Formula & Symmetry & Case & measured & Method & Remark & Result \\
\hline
ordered Hf$_{0.5}$Ti$_{0.5}$Al & No. 123 & - & - & HISS & - & DOS within ~0.4 eV of E$_{F}$ 0.434 states/eV per atom \\
Ni3AgIn2 & P-6m2 & - & - & r²SCAN & - & DOS within ~0.4 eV of E$_{F}$ 0.700 states/eV per atom \\
Ti2In3 & P4/m & (110) surface, 9.5 Å film & - & GGA-PBEsol & - & DOS within ~0.2 eV of E$_{F}$ 0.991 states/eV per atom \\
Sr$_{2}$CuO$_{2}$Br & No. 166 & - & volume 22.21 Å³/atom (diffraction) & HSE & - & volume 22.4 Å³/atom \\
Pt12AgZn3 & P4/mmm & neutral Pt vacancy (site 3 of 5), 32-atom cell, from the pure elements & - & GGA-PBEsol & - & E$_{form}$ 1.47 eV \\
ZrGaSe & No. 129 & (100) surface, 7.3 Å slab & - & r²SCAN & - & avg. NN distance r$_{NN}$ 2.652 Å; slab thickness between the outermost nuclei 6.139 Å; min. internuclear distance 2.587 Å \\
ordered In$_{0.125}$Ga$_{0.375}$Al$_{0.5}$Se & No. 156 & $\mathrm{Pb_{Ga}}$ (site 3 of 3), 1 in every 9 substituted & - & DD-RSH-CAM & doubtful & computed maximum gap around the Fermi energy 0.695 eV; total spin magnetic moment of the cell 1 μ_B \\
CrV$_{2}$S$_{4}$ & No. 2 & $\mathrm{P_{S}}$ (5-fold site), 1 in every 16 substituted & - & r²SCAN & doubtful & spin polarisation near the Fermi level -1.72 %; maximum site-projected spin moment 2.751 μ_B \\
In$_{4}$Ga$_{3}$N$_{7}$ & No. 8 & $\mathrm{C_{N}}$ (site 6 of 7), 1 in every 21 substituted & - & DFT-LDA & doubtful: it includes the strain energy of another functional's geometry & substitution energy 3.66 eV \\
NaLiTiTeO$_{6}$ & No. 146 & - & - & rMS-RPBEl & doubtful: it includes the strain energy of another functional's geometry & enthalpy of mixing ΔH$_{mix}$ from the R3 end members Na$_{2}$TiTeO$_{6}$ and Li$_{2}$TiTeO$_{6}$ -2.047 meV per atom \\
Ba$_{2}$Sr$_{2}$Sb$_{2}$O & No. 139 & $\mathrm{Si_{Sb}}$, 1 in every 10 substituted & - & r²SCAN & - & unit-cell parameter a 5.067 Å; c-axis lattice parameter 18.04 Å; avg. dopant–NN distance (9 neighbors) 3.495 Å; lattice volume change on a per-atom basis -0.686 % \\
Ag$_{2}$GeS$_{3}$ & No. 8 & - & Ag2GeS3 (orthorhombic, Cmc21): density 4.828 g/cm³ (calculated from lattice parameters, X-ray) & r²SCAN & - & unit-cell parameter a 7.109 Å; b 11.74 Å; c-axis lattice parameter 3.761 Å; D$_{calc}$ 4.795 g/cm³; avg. NN distance r$_{NN}$ 2.323 Å; average distance from Ag to its 4 nearest neighbors 2.541 Å \\
Cu6Al & R-3m & (0001) surface, 14.3 Å film & - & BEEF-vdW & doubtful: it includes the strain energy of another functional's geometry & surface energy γ 1.29 J m-2 \\
ZrTi$_{2}$Sn$_{2}$S$_{10}$ & No. 156 & $\mathrm{Br_{S}}$ (site 6 of 10), 1 in every 30 substituted & - & DFT-LDA & doubtful & total spin magnetic moment of the cell 0.000 μ_B; maximum site-projected spin moment 0.000 μ_B \\
NbS3-I & P-1 & - & band gap 1.0 eV (photoconduction edge) & HSE06+D3(BJ) & - & computed maximum gap around the Fermi energy 1.085 eV; computed HOMO-LUMO energy gap ΔE$_{HL}$ 1.085 eV \\
Mg4Rh2PtAu & R-3m & - & - & GGA-PBEsol & - & formation enthalpy -0.59 eV atom⁻¹ \\
HfO2 & Pbcn & - & HfO2 (phase not stated): refractive index 1.95 (infrared) & HSE06+BSE & - & ground-state direct-exciton binding energy 0.635 eV; energy of the lowest optically active exciton 5.796 eV; index of refraction at 589 nm (excitons included) 2.103 \\
Ir$_{3}$Co$_{5}$ & No. 139 & $\mathrm{Ir_{Co}}^{×}$ (next to 6 Co and 6 Ir), cell size N$_{atoms}$ = 32 & - & GGA-PBEsol & - & DOS within ~0.4 eV of E$_{F}$ 1.370 states/eV per atom; spin polarisation near the Fermi level -7.47 %; total spin magnetic moment of the cell 24.84 μ_B; maximum site-projected spin moment 1.554 μ_B \\
Pt$_{2}$PdNi$_{4}$ & No. 160 & (11$\bar{2}$0) surface, 4.0 Å slab & - & r2SCAN+rVV10 & - & electron work function 4.64 eV \\
Pb$_{3}$Bi$_{2}$S$_{6}$ & No. 12 & - & a = 13.511, b = 4.085, c = 20.649 Å (crystal structure refinement, on the paper's own axes) & r²SCAN & - & unit-cell parameter a 13.62 Å; b 4.098 Å; c-axis lattice parameter 21.12 Å; β (conventional cell) 92.69 deg \\
zinc-blende ZnPo & - & (110) surface, 20.0 Å slab & - & GGA-PBEsol & - & EA 4.29 eV \\
kesterite-type Cu$_{2}$ZnGeTe$_{4}$ & - & $\mathrm{Cr_{Cu}}$ (site 2 of 2), 1 in every 8 substituted & - & DFT-LDA & doubtful: the moment doesn't fit the electron count, so bands are partly filled on this k-mesh & computed maximum gap around the Fermi energy 0.235 eV; computed HOMO-LUMO energy gap ΔE$_{HL}$ 0.000 eV \\
vanadium monoboride (VB) & No. 11 & - & VB (Cmcm): volume 9.43 Å³/atom (diffraction) & PET-MAD-S 1.6 (machine-learned potential) & - & volume 9.0 Å³/atom \\
Sr3Au2Sn2 & C2/m & (001) surface, 7.6 Å film & - & r²SCAN & - & surface energy γ 0.72 J m-2 \\